{"formula": "InCuHgSiS4", "sg": "I-4, No. 82", "xc": "HSE06", "calculated band gap [eV]": 0.00}
{"formula": "ceria (CeO2)", "sg": "Fm-3m, No. 225", "case": "biaxially strained by -0.8% in the (001) plane", "xc": "r2SCAN", "calculated band gap [eV]": 2.19, "experiment": "unstrained CeO2 (fluorite, Fm-3m): band gap = 3.23 eV (diffuse reflectance)"}
{"formula": "BaLaTe2", "sg": "P4/mmm, No. 123", "xc": "LAK", "density of states within about 0.2 eV of the Fermi level [states/eV per atom]": 0.472, "mean Fermi velocity [10⁵ m/s]": 5.762}
{"formula": "HfCuGa", "sg": "P-6m2", "xc": "r2SCAN", "density of states within about 0.2 eV of the Fermi level [states/eV per atom]": 0.237, "Drude plasma energy (mean over directions) [eV]": 2.855, "Drude plasma energy (in the basal plane) [eV]": 3.184, "Drude plasma energy (along c) [eV]": 2.044, "resistivity times mean free path, ρλ (mean over directions) [10⁻¹⁶ Ω m²]": 32.64, "resistivity times mean free path, ρλ (in the basal plane) [10⁻¹⁶ Ω m²]": 27.05}